[DFT (PBEsol)] Ca₂Pb₃Sn₃ [P4̄m2, #115], (001) plane strained biaxially by +1.5%: lattice parameter along the a axis = 4.865 Å, c = 9.361 Å, calculated density = 7.929 g/cm^3, ⟨d_NN⟩ = 3.364 Å, min. Sn–1NN distance = 3.352 Å, longest Sn bond length in the first coordination shell = 3.440 Å
[r2SCAN meta-GGA] Ba₂TiVO₆ [P4/mmm, #123]: lattice parameter along the a axis = 3.960 Å, c = 7.969 Å, calculated density = 6.239 g/cm^3, ⟨d_NN⟩ = 2.141 Å, min. V–1NN distance = 1.970 Å, longest V bond length in the first coordination shell = 1.980 Å
[DFT (PBE)] Na2Bi2S3Te [Cm], -0.8% uniaxial strain along [100]: lattice parameter along the a axis = 14.16 Å, unit-cell edge length b = 4.182 Å, c = 7.267 Å, calculated density = 5.380 g/cm^3, ⟨d_NN⟩ = 2.867 Å, min. S–1NN distance = 2.810 Å
[PBE+D3(BJ)] Fe₄S₃Te [P4mm, #99], (001) plane strained biaxially by +3% (remark: doubtful): lattice parameter along the a axis = 3.723 Å, c = 9.844 Å, calculated density = 5.441 g/cm^3, ⟨d_NN⟩ = 2.204 Å, min. Te–1NN distance = 2.476 Å, longest Te bond length in the first coordination shell = 2.476 Å
[r2SCAN meta-GGA] PdAu₂Cu [P3m1, #156], at 8 GPa: lattice parameter along the a axis = 2.770 Å, c = 8.994 Å, calculated density = 15.67 g/cm^3, ⟨d_NN⟩ = 2.643 Å, average distance from the Cu site to its 12 nearest neighbors = 2.693 Å
[r2SCAN meta-GGA] CoAl3 [P4/mmm]: lattice parameter along the a axis = 2.728 Å, c = 7.404 Å, calculated density = 4.215 g/cm^3, ⟨d_NN⟩ = 2.520 Å
[PBE+D3(BJ)] BiSbTe₃ [P2/m, #10]: lattice parameter along the a axis = 7.508 Å, unit-cell edge length b = 4.325 Å, c = 10.36 Å, calculated density = 7.258 g/cm^3, ⟨d_NN⟩ = 3.053 Å, β angle of the conventional unit cell = 104.0 degrees
[DFT (PBEsol)] Nb₃V₂N₅ [R3̄m, #166], at 2 GPa: lattice parameter along the a axis = 3.013 Å, c = 36.79 Å, calculated density = 7.760 g/cm^3, ⟨d_NN⟩ = 2.109 Å, min. Nb–1NN distance = 2.168 Å, longest Nb bond length in the first coordination shell = 2.173 Å
[DFT (PBEsol)] MnSe [R3̄m, #166]: lattice parameter along the a axis = 3.756 Å, c = 9.150 Å, calculated density = 5.966 g/cm^3, ⟨d_NN⟩ = 2.651 Å [lab value: MnSe (Fm-3m): density 5.59 g/cm³]
[DFT (PBE)] Na₂PtO₂ [Immm, #71], (001) plane strained biaxially by +1.2%: lattice parameter along the a axis = 3.213 Å, unit-cell edge length b = 4.698 Å, c = 9.504 Å, calculated density = 6.322 g/cm^3, ⟨d_NN⟩ = 2.195 Å, min. O–1NN distance = 2.075 Å [lab value: Na2PtO2 (Immm): a = 3.119, b = 4.585, c = 9.588 Å (diffraction, on the paper's own axes)]
[DFT (PBEsol)] Na₂CuCl₃ [P3̄m1, #164], at 3 GPa: lattice parameter along the a axis = 3.735 Å, c = 9.039 Å, calculated density = 3.283 g/cm^3, ⟨d_NN⟩ = 2.601 Å, min. Cu–1NN distance = 2.510 Å, longest Cu bond length in the first coordination shell = 2.510 Å
[r2SCAN+rVV10] AlB₂N₃ [Fmm2, #42]: lattice parameter along the a axis = 6.350 Å, unit-cell edge length b = 8.124 Å, c = 4.668 Å, calculated density = 2.499 g/cm^3, ⟨d_NN⟩ = 1.512 Å
[PBE+U] Cu₂CrNb₂O₈ [C2/c, #15]: lattice parameter along the a axis = 19.47 Å, unit-cell edge length b = 5.815 Å, c = 5.253 Å, β angle of the conventional unit cell = 90.90 degrees
[DFT (PBEsol)] Se₂MoO₉ [Cmmm, #65], at 3 GPa: lattice parameter along the a axis = 6.840 Å, unit-cell edge length b = 12.26 Å, c = 3.663 Å, calculated density = 4.303 g/cm^3, ⟨d_NN⟩ = 1.803 Å, min. Se–1NN distance = 1.777 Å
[DFT (PBE)] BiSb [P2₁/m, #11], [001] axis strained uniaxially by -2%: lattice parameter along the a axis = 4.786 Å, unit-cell edge length b = 4.463 Å, c = 6.394 Å, calculated density = 8.059 g/cm^3, ⟨d_NN⟩ = 2.991 Å, min. Bi–1NN distance = 3.042 Å [lab value: unstrained BiSb (R-3m): density 8.392 g/cm³ (284.15 K, specific gravity of Bi-Sb alloy)]
[DFT (PBEsol)] Hf₂ZrTiO₈ [Pmm2, #25]: lattice parameter along the a axis = 3.525 Å, unit-cell edge length b = 3.530 Å, c = 10.27 Å, calculated density = 8.109 g/cm^3, ⟨d_NN⟩ = 2.028 Å
[DFT (PBEsol)] trigonal Te: lattice parameter along the a axis = 4.304 Å, c = 5.936 Å, calculated density = 6.675 g/cm^3, ⟨d_NN⟩ = 2.928 Å [lab value: a = 4.45 Å (hex), density 6.24 g/cm³ (hexagonal-rhombohedral, 293 K)]
[DFT (PBE)] ScYAl₂O₆ [P3̄m1, #164]: lattice parameter along the a axis = 3.360 Å, c = 11.57 Å, calculated density = 4.165 g/cm^3, ⟨d_NN⟩ = 1.940 Å, min. O–1NN distance = 1.848 Å, longest O bond length in the first coordination shell = 1.940 Å
[DFT (PBEsol)] Ba₂TiSnO₆ [Amm2, #38], [100] axis strained uniaxially by +2.4%: lattice parameter along the a axis = 8.236 Å, unit-cell edge length b = 5.731 Å, c = 5.749 Å, calculated density = 6.576 g/cm^3, ⟨d_NN⟩ = 2.128 Å, min. Sn–1NN distance = 2.027 Å
[DFT (PBE)] AlNbO₄ [P4̄m2, #115], at 20 GPa: lattice parameter along the a axis = 3.329 Å, c = 4.969 Å, calculated density = 5.544 g/cm^3, ⟨d_NN⟩ = 1.883 Å, min. O–1NN distance = 1.876 Å, longest O bond length in the first coordination shell = 1.890 Å
[DFT (PBEsol)] Y₃ReB₇ [Cmcm, #63]: lattice parameter along the a axis = 3.501 Å, unit-cell edge length b = 15.69 Å, c = 9.302 Å, calculated density = 6.872 g/cm^3, ⟨d_NN⟩ = 2.074 Å, min. B–1NN distance = 1.756 Å [lab value: a = 3.537, b = 15.859, c = 9.396 Å (diffraction, on the paper's own axes)]
[DFT-LDA] NbW₂CN₂ [P6̄m2, #187], [0001] axis strained uniaxially by +1.2%: lattice parameter along the a axis = 2.880 Å, c = 8.572 Å, calculated density = 13.50 g/cm^3, ⟨d_NN⟩ = 2.183 Å, min. Nb–1NN distance = 2.224 Å, longest Nb bond length in the first coordination shell = 2.224 Å
[PBE+U] CsEuCl₃ [Pnma, #62]: lattice parameter along the a axis = 8.078 Å, unit-cell edge length b = 11.34 Å, c = 7.952 Å
[DFT (PBEsol)] GaAlAs2 [P3m1], +1.5% biaxial strain in the (0001) plane: lattice parameter along the a axis = 4.070 Å, c = 19.68 Å, calculated density = 4.350 g/cm^3, ⟨d_NN⟩ = 2.475 Å, min. As–1NN distance = 2.472 Å, longest As bond length in the first coordination shell = 2.488 Å